Cr2F5 (C2/c): calculated and measured properties

Curie-Weiss temperature: calculated: r2SCAN+U -12 K; r2SCAN+U fit to orders -13 K | lab: -95 K (from the magnetic susceptibility)
Volume: calculated: LDA 11.72 Å³/atom; revPBE 13.42 Å³/atom; r2SCAN+U+rVV10 12.43 Å³/atom; r2SCAN 12.73 Å³/atom; PET-OMat-S (machine-learned potential) 13.72 Å³/atom; r2SCAN+U 12.77 Å³/atom; MACE-MPA-0 (machine-learned potential) 13.5 Å³/atom; PBEsol 12.55 Å³/atom; PBE 13.42 Å³/atom; r2SCAN+rVV10 12.39 Å³/atom | lab: 12.85 Å³/atom (diffraction); 12.87 Å³/atom (diffraction)